Simulation summary

DFT (LDA) run on InGa2Sb3 (Imm2) (remark: doubtful) finished: Debye characteristic temperature from elastic data = 230.6 K
DFT-PBEsol run on In4Al2P3As3 (Pmm2), biaxially strained by -2% in the (001) plane finished: cell parameter a = 4.041 Å, lattice parameter b = 4.059 Å, c = 17.89 Å, calculated density = 4.703 g/cm^3, nearest-neighbor distance averaged over all atoms = 2.482 Å, shortest P–neighbor distance in the first coordination shell = 2.394 Å
DFT-PBEsol run on Ga7N2P5 (R3m), biaxially strained by +1.5% in the (0001) plane finished: lattice strain Δd/d0 of the (0001) planes = -0.692 %
DFT (LDA) run on spinel Na2WO4, biaxially strained by +1.6% in the (001) plane finished: harmonic mean of the directional hole effective masses = 4.221 m₀
PET-MAD-S 1.6 (machine-learned potential) run on Cd2Hg5Se7 (R3m) finished: c44 = 11.18 GPa, νH = 0.372, longitudinal wave velocity of the polycrystalline aggregate = 2.995 km/s, polycrystalline transverse sound velocity = 1.354 km/s, Debye characteristic temperature from elastic data = 147.0 K
DFT-PBE run on SbNb2VO10 (Pm) finished: electron band mass = 2.30 m₀
DFT-PBEsol run on ordered PbSe0.6Te0.4 (C2/m), biaxially strained by -0.8% in the (0001) plane finished: strain energy Es = 0.821 meV atom⁻¹, mean biaxial stress (tension positive) = -0.544 GPa
DFT-PBEsol run on PbSnPF (Amm2), at 2 GPa finished: cell parameter a = 3.739 Å, lattice parameter b = 3.715 Å, c = 12.27 Å, calculated density = 7.323 g/cm^3, nearest-neighbor distance averaged over all atoms = 2.596 Å, shortest P–neighbor distance in the first coordination shell = 2.483 Å
DFT-r2SCAN run on ordered Hf0.5Zr0.5O2 (P2_1/m) finished: volume = 20.9 A^3/atom
SevenNet-l3i5 (machine-learned potential) run on HfSnGe2O8 (Cmm2), +2.4% biaxial strain in the (010) plane finished: volume = 11.7 A^3/atom
DFT-PBE run on Ti3VO8 (Cm), +1% biaxial strain in the (001) plane finished: cell parameter a = 10.52 Å, lattice parameter b = 3.856 Å, c = 7.462 Å, calculated density = 3.810 g/cm^3, nearest-neighbor distance averaged over all atoms = 1.888 Å, shortest Ti–neighbor distance in the first coordination shell = 1.856 Å
HSE06@PBE run on MgZn2O3 (P3m1), at 16 GPa finished: calculated electronic band gap = 3.35 eV [experimental value: MgZn2O3 (alloy, P63mc): band gap 3.99 eV (film, optical transmission)]
rev-vdW-DF2 run on SnPbSTe (Pmn21), -1% biaxial strain in the (010) plane finished: longest Pb bond length in the first coordination shell = 2.887 Å, lattice strain Δd/d0 of the (010) planes = 0.228 %
Tersoff (force field) run on ordered Ge0.375Si0.625 (Amm2) (remark: without LO-TO splitting) finished: top zone-centre optical mode = 516 cm⁻¹
PET-MAD-S 1.6+D3(BJ) (machine-learned potential) run on ScAlN2 (P4/mmm) finished: volume = 9.8 A^3/atom
DFT-PBE run on La3FeAl2O9 (P4/mmm) (remark: doubtful: the k-mesh, or the interpolation on it, may be too coarse) finished: spin polarization near the Fermi level = -57.93 %, maximum spin magnetic moment on a single atom = 2.119 Bohr magnetons